Crystal, Space group, Case, expt., Functional, Remark, Calculated band gap [eV]
tetragonal YScGa4Al2N8, I-4m2, -, -, revPBE, -, 1.78
tetragonal RbGaH4, I-4m2, -, -, HSE06@PBE, -, 4.92
monoclinic Ga5AlN6, Cm, "biaxial ε_∥ = +4.5%, (100) plane", -, RPBE, -, 1.25
tetragonal GaInN2, P4/nmm, -, "In0.5Ga0.5N (alloy, wurtzite, P63mc): band gap = 1.75 eV (film, 295 K, optical absorption)", AM05, -, 0.27
hexagonal MgS2, P63/mmc, -, -, r²SCAN, -, 1.33
trigonal Cd3S2Te, P3m1, -, -, HSE, -, 0.70
spinel manganese(IV) oxide, -, "biaxial ε_∥ = -2.25%, (001) plane", unstrained MnO2 (P42/mnm): band gap = 0.26 eV (powder), GGA-PBEsol, -, 0.16
Ru4GeSi3, R3, -2.4% uniaxial strain along [0001], -, GW (G₀W₀@PBE), "doubtful: the step to a band edge, which was taken from another method's bands, may not hold here", 0.25